As3Ga3N4Sb2 (P3m1) (at 2 GPa) was studied in r²SCAN+rVV10 (remark: doubtful), where its shortest distance from Sb to its first shell of neighbours equals 2.728 Å. Within WC, Pd7Ga3 (C2/m) is found to have a calculated band gap of 0.00 eV. Within DFT (r2SCAN), SrZn2Ge2 (I4/mmm) ((001)-plane biaxial strain: -1%) is found to have a strain normal to the (001) plane of 0.812 %. When BaVS3 (P63/mmc) is measured, the volume is 21.97 Å³/atom (diffraction). Within PET-OMat-S (machine-learned potential), BaVS3 (P63/mmc) is found to have a volume of 22.4 Å³ per atom. orthorhombic zinc silicon nitride ((010)-plane biaxial strain: +2.4%) was studied in HSE06@PBE, where its calculated smallest direct gap equals 4.790 eV. Within PBE+D3(BJ), CuSnO2 (P4/nmm) (remark: without LO-TO splitting) is found to have a highest zone-center phonon frequency of 545 cm⁻¹. AuFeTe2 (P-3m1) was studied in PET-OMat-S (machine-learned potential), where its formation energy equals 0.06 eV per atom. Within DFT-PBEsol, InSnTe2 (P4/mmm) (+1% biaxial strain in the (001) plane, other dimensions held) is found to have a density of states within about 0.2 eV of the Fermi level of 0.425 states/eV per atom, a mean Fermi velocity of 6.005 10⁵ m/s, an energy relative to the unstrained cell of 1.856 meV/atom and a mean in-plane stress, positive in tension of 1.105 GPa. Within r²SCAN+rVV10, HfZr3S8 (P-4m2) is found to have a volume of 20.5 Å³ per atom. Cd4HgZnS6 (Cm) (under an applied pressure of 3 GPa) was studied in DFT-PBE, where its lattice constant a equals 17.83 Å, its lattice constant b equals 4.064 Å, its lattice constant c equals 8.160 Å, its density equals 5.242 g/cm³, its mean distance to the nearest neighbour equals 2.460 Å and its shortest distance from Hg to its first shell of neighbours equals 2.534 Å. When PbSe (Fm-3m) at ambient pressure is measured, the melting point is 1065 °C (congruent, liquidus maximum at 50.005 at.% Se). B1 lead selenide (under an applied pressure of 4 GPa) was studied in DFT (r2SCAN), where its melting point equals 1592 K. Ge3Si3N8 (R3) (+1.5% uniaxial strain along [0001]) was studied in DFT-PBEsol, where its energy relative to the unstrained cell equals 2.915 meV/atom and its uniaxial stress, positive in tension equals 6.140 GPa.